{"compound": "Au3Ag3Sn2", "space_group": "P-6m2", "method": "MACE-MPA-0 (machine-learned potential)", "B_0 [GPa]": 75}
{"compound": "orthorhombic indium aluminum nitride In2AlN3", "space_group": "Immm", "system": "on the lattice of Sc2AlN3", "method": "DFT-PBEsol", "B_0 [GPa]": 290}
{"compound": "tetragonal niobium arsenide NbAs", "space_group": "I4_1md", "system": "on the lattice of NbP", "method": "DFT-PBEsol", "B_0 [GPa]": 268, "lab value": "NbAs (tetragonal, I41md): bulk modulus = 180 GPa (high-pressure XRD)"}
{"compound": "RuCuCo", "space_group": "P3m1", "method": "MACE-MPA-0 (machine-learned potential)", "B_0 [GPa]": 195}
{"compound": "Ta2Si3C5", "space_group": "R3m", "method": "MACE-MPA-0 (machine-learned potential)", "B_0 [GPa]": 160}
{"compound": "rock-salt MgO", "method": "DFT-PBE", "B_0 [GPa]": 152, "lab value": "bulk modulus = 161.6 GPa (rocksalt, single crystal, ultrasonic resonance)"}
{"compound": "cubic perovskite PbHfO3", "method": "DFT (LDA)", "B_0 [GPa]": 193, "lab value": "PbHfO3 (orthorhombic perovskite, Pbam): bulk modulus = 142 GPa"}
{"compound": "cubic rhenium nickel antimonide ReNiSb", "space_group": "F-43m", "method": "MACE-MPA-0 (machine-learned potential)", "B_0 [GPa]": 164}